First-principles data

rhombohedral bismuth (space group R-3m) by PET-OMAD-S (machine-learned potential) (remark: without LO-TO splitting) → maximum zone-center phonon frequency (no LO-TO splitting) 91 1/cm [measured: highest zone-centre phonon 90 cm⁻¹ (rhombohedral, single crystal, 300 K, Raman scattering)]
KInP2O7 (space group C2) by MACE-MPA-0 (machine-learned potential) (remark: without LO-TO splitting) → maximum zone-center phonon frequency (no LO-TO splitting) 1046 1/cm
HfSSe (space group P3m1), +1.5% shear strain between [0001] and [1-100] by rev-vdW-DF2 (remark: without LO-TO splitting) → maximum zone-center phonon frequency (no LO-TO splitting) 298 1/cm
CdZnSe2 (space group P-4m2) by PET-OMAD-S (machine-learned potential) (remark: without LO-TO splitting) → maximum zone-center phonon frequency (no LO-TO splitting) 201 1/cm
GaAs (gallium(III) arsenide) (space group P6_3mc), on the lattice of InAs by DFT (PBE) (remark: without LO-TO splitting) → maximum zone-center phonon frequency (no LO-TO splitting) 188 1/cm [measured: unstrained GaAs (F-43m): highest zone-centre phonon 269.1 cm⁻¹ (polycrystal, 295 K, micro-Raman)]
GaYN2 (space group P3m1) by PET-OMAD-S (machine-learned potential) (remark: without LO-TO splitting) → maximum zone-center phonon frequency (no LO-TO splitting) 623 1/cm
Cu2GaAlO4 (space group P-3m1) by PBEsol+D3 (remark: without LO-TO splitting) → maximum zone-center phonon frequency (no LO-TO splitting) 789 1/cm
NiSi (nickel monosilicide) (space group Pmmn), -1.5% uniaxial strain along [100] by DFT (PBEsol) (remark: without LO-TO splitting) → maximum zone-center phonon frequency (no LO-TO splitting) 414 1/cm [measured: NiSi (Pnma): highest zone-centre phonon 398 cm⁻¹ (film, Raman scattering at room temperature)]
SnBi (space group Fm-3m) by DFT (PBEsol) (remark: without LO-TO splitting) → maximum zone-center phonon frequency (no LO-TO splitting) 83 1/cm
Ag5PS4I2 (space group Amm2), +2% biaxial strain in the (001) plane, other dimensions held by PET-OMat-S (machine-learned potential) (remark: without LO-TO splitting) → maximum zone-center phonon frequency (no LO-TO splitting) 471 1/cm
1T-hafnium diselenide (space group P-3m1), -1% biaxial strain in the (0001) plane by CHGNet 0.3.0+D3(BJ) (machine-learned potential) (remark: without LO-TO splitting) → maximum zone-center phonon frequency (no LO-TO splitting) 210 1/cm
Li2TaNbO6 (space group C2) by SevenNet-0 (machine-learned potential) (remark: without LO-TO splitting) → maximum zone-center phonon frequency (no LO-TO splitting) 732 1/cm
TiSn3O8 (space group Immm), -1.5% uniaxial strain along [100] by PET-MAD-S 1.6 (machine-learned potential) (remark: without LO-TO splitting) → maximum zone-center phonon frequency (no LO-TO splitting) 773 1/cm
VTi2C2N (space group P-3m1) by PET-OMAD-S (machine-learned potential) (remark: without LO-TO splitting) → maximum zone-center phonon frequency (no LO-TO splitting) 705 1/cm
Sb2S3 (space group C2/m) by PBE+D3(BJ) (remark: without LO-TO splitting) → maximum zone-center phonon frequency (no LO-TO splitting) 316 1/cm
ZrTe2 (zirconium ditelluride) (space group P-3m1), +1.5% biaxial strain in the (0001) plane by PBE+D3(BJ) (remark: without LO-TO splitting) → maximum zone-center phonon frequency (no LO-TO splitting) 220 1/cm
GeSe, sheet, -1.5% biaxial strain in its plane by RPBE (remark: doubtful: it relaxed to a cell whose proportions differ from the given one's by over 8%; without LO-TO splitting) → maximum zone-center phonon frequency (no LO-TO splitting) 229 1/cm
B1 calcia, at 0.5 GPa by r2SCAN+D4 (remark: without LO-TO splitting) → maximum zone-center phonon frequency (no LO-TO splitting) 290 1/cm [measured: CaO (Fm-3m) at ambient pressure: highest zone-centre phonon 295 cm⁻¹ (infrared dielectric response)]
Cd2Hg2S3Se (space group P3m1), +2% biaxial strain in the (10-10) plane, other dimensions held by PET-OMat-S (machine-learned potential) (remark: without LO-TO splitting) → maximum zone-center phonon frequency (no LO-TO splitting) 256 1/cm
marcasite-type ruthenium diarsenide, +1.5% uniaxial strain along [010] by DFT (r2SCAN) (remark: without LO-TO splitting) → maximum zone-center phonon frequency (no LO-TO splitting) 297 1/cm
Ca2FeNbO6 (space group P4/mmm) by SevenNet-l3i5 (machine-learned potential) (remark: without LO-TO splitting) → maximum zone-center phonon frequency (no LO-TO splitting) 734 1/cm
Sr2TiPbO6 (space group Amm2) by MACE-MPA-0 (machine-learned potential) (remark: without LO-TO splitting) → maximum zone-center phonon frequency (no LO-TO splitting) 691 1/cm
zincblende aluminum antimonide, +2.4% biaxial strain in the (111) plane, other dimensions held by DFT (PBEsol) (remark: without LO-TO splitting) → maximum zone-center phonon frequency (no LO-TO splitting) 300 1/cm [measured: unstrained AlSb (F-43m): highest zone-centre phonon 319 cm⁻¹ (infrared reststrahlen reflectivity)]
ScSi2TaO8 (space group I-4m2) by DFT (PBE) (remark: without LO-TO splitting) → maximum zone-center phonon frequency (no LO-TO splitting) 1005 1/cm